DFT results

Calculations on CsLaAl2Ge2 (space group Pmm2) with SevenNet-0 (machine-learned potential) yield a G_VRH of 13.62 GPa and a Young's modulus (Voigt–Reuss–Hill average) of 36.32 GPa. Calculations on PbCdS2 (space group R-3m) (fixed PbZnS2 cell) with PET-MAD-S 1.6 (machine-learned potential) yield a G_VRH of 34.87 GPa, a Young's modulus (Voigt–Reuss–Hill average) of 93.72 GPa, a second-order elastic constant C11 of 142.9 GPa, a second-order elastic constant C12 of 73.00 GPa, a second-order elastic constant C13 of 83.03 GPa and a second-order elastic constant C33 of 137.1 GPa. With DFT-PBE, we obtain for Pt2GeSi (space group P21/m) (on the lattice of Ni2GeSi) an average nearest-neighbor distance ⟨d_NN⟩ of 2.366 Å and an average distance from the Pt site to its 10 nearest neighbors of 2.546 Å. With DFT-PBEsol, we obtain for LiAgIn2Te4 (space group I-4) a frequency of the lowest Γ-point optical mode (negative values denote imaginary frequencies) of 33.78 cm^-1. Calculations on InAl2PAs2 (space group I-4m2) (at p = 0.5 GPa) with GLLB-SC yield a calculated bandgap of 2.3 eV. With MS2, we obtain for TaNbC2 (space group R-3m) (-1.5% biaxial strain in the (0001) plane) a calculated bandgap of 0.0 eV. Calculations on AgZnF3 (space group Pnma) with SevenNet-0 (machine-learned potential) yield a volume of 13 Å³/atom. As measured, AgZnF3 (Pm-3m) has a volume of 11.77 Å³/atom (diffraction). With DFT-PBE, we obtain for carborundum (SiC) (space group P3m1) (biaxially strained by +1.5% in the (0001) plane, cell otherwise fixed) (remark: without LO-TO splitting) an ω_max(Γ) of 890 cm^-1. In experiments on unstrained SiC (3C (zinc blende), F-43m), the highest zone-centre phonon is 797.5 cm⁻¹ (292 K, FTIR reflectance). With PET-OMAD-S (machine-learned potential), we obtain for ZrVN2 (space group P-6m2) a formation energy per atom of -1.4 eV atom⁻¹. With DFT-PBEsol, we obtain for SrPbZr2O6 (space group Pmm2) (under uniaxial strain of -2.4% in the [010] direction) a calculated smallest direct gap of 3.393 eV. With SevenNet-0 (machine-learned potential), we obtain for a 2D sheet of VAsBr (biaxially strained in plane by +2%) an energy relative to the unstrained structure of 7.447 meV/atom and a mean normal membrane stress (tension positive) of 1.833 N/m. Calculations on Ta2AsP (space group P-6m2) with DFT-PBEsol yield a frequency of the lowest Γ-point optical mode (negative values denote imaginary frequencies) of 154.6 cm^-1. With SevenNet-0 (machine-learned potential), we obtain for PtCoAl2 (space group P4/mmm) a frequency of the lowest Γ-point optical mode (negative values denote imaginary frequencies) of 45.63 cm^-1. With DFT-PBE, we obtain for V4CoAs (space group P4/mcc) a calculated lowest unoccupied minus highest occupied band energy on the Brillouin-zone sampling grid (can exceed the band gap, 0 if smaller than 0.1 eV) of 0.00 eV. Calculations on alpha-scandium (at p = 3 GPa) with PET-OMat-S (machine-learned potential) (remark: without LO-TO splitting) yield an ω_max(Γ) of 245 cm^-1. In experiments on Sc (P63/mmc) at ambient pressure, the highest zone-centre phonon is 230.5 cm⁻¹ (inelastic neutron scattering). Calculations on Ti2Hf3Nb2C7 (space group Imm2) ((001) in-plane biaxial strain of +1.5%) with DFT-PBEsol yield a first-shell C bond distance (max.) of 2.300 Å and a strain perpendicular to the (001) plane of -0.757 %. Calculations on a 2D sheet of ScBiSe2Te with HSE06+D3(BJ) yield a calculated smallest direct gap of 1.237 eV. With GFN1-xTB (tight binding), we obtain for Ga5P3As2 (space group R3m) a frequency of the lowest Γ-point optical mode (negative values denote imaginary frequencies) of 41.35 cm^-1. Calculations on RuW2NbO8 (space group Cmmm) (at p = 6 GPa) with DFT-PBEsol yield a first-shell Ru bond distance (max.) of 2.032 Å and a (V − V_0)/V_0 of -2.022 %. Calculations on FeCo3B4 (space group Cm) with DFT-PBEsol yield a magnetic moment per atom of 0.1 Bohr magnetons per atom. Calculations on rhombohedral lanthanum aluminium oxide (space group R-3c) with DFT-PBEsol (remark: without LO-TO splitting) yield an ω_max(Γ) of 755 cm^-1. With HSE06@PBE, we obtain for AgO4I (space group I-42m) a calculated bandgap of 1.7 eV. As measured, AgO4I (I41/a) has a band gap of 1.69 eV (direct). With MACE-MPA-0 (machine-learned potential), we obtain for Pb3ZrTi2O9 (space group P4mm) ((001) in-plane biaxial strain of +2.25%) an energy relative to the unstrained structure of 4.614 meV/atom and an avg. in-plane stress (+ = tension) of 1.256 GPa. With GFN1-xTB (tight binding), we obtain for AlGa2P3 (space group I-4m2) a second-order elastic constant C44 of 49.94 GPa, an isotropic Poisson ratio (VRH) of 0.264, an estimated Vickers hardness (empirical correlation) of 5.853 GPa, a polycrystalline longitudinal sound velocity of 6.096 km/s, a transverse sound velocity v_t of the polycrystalline aggregate of 3.454 km/s and a θ_D^el of 407.6 K. Calculations on Al6P2AsSb3 (space group Pmm2) with PET-OMAD-S (machine-learned potential) yield a volume of 25 Å³/atom. With PBE0, we obtain for CdZnS2 (space group P-4m2) a calculated bandgap of 3.3 eV. With DFT-PBE, we obtain for CaSrNb2O6 (space group Pmm2) a N(E) within ~0.2 eV of E_F of 0.265 states/eV per atom. Calculations on Ba2RuTaO6 (space group P4/mmm) ((001) in-plane biaxial strain of +3%) with DFT-PBEsol yield a N(E) within ~0.2 eV of E_F of 0.312 states/eV per atom, a spin polarisation of the electronic states near the Fermi level of -39.42 %, a maximum spin magnetic moment on a single atom of 0.948 Bohr magnetons, an energy relative to the unstrained structure of 28.11 meV/atom and an avg. in-plane stress (+ = tension) of 10.70 GPa. With DFT-PBEsol, we obtain for Sn2S3Te (space group C2) (at 1.5 GPa) a volume of 27 Å³/atom. Calculations on Ba2ZrSnO6 (space group P4/mmm) with SevenNet-0 (machine-learned potential) yield a G_VRH of 85.18 GPa, a Young's modulus (Voigt–Reuss–Hill average) of 213.7 GPa, a second-order elastic constant C11 of 265.1 GPa, a second-order elastic constant C12 of 80.23 GPa, a second-order elastic constant C13 of 85.77 GPa and a second-order elastic constant C33 of 273.1 GPa. Calculations on a 2D sheet of zirconium(IV) selenide (ZrSe2) with PW91 yield an ionization energy of 5.7 eV. With DFT-HSE06, we obtain for HfSSe (space group P3m1) a calculated smallest direct gap of 2.384 eV.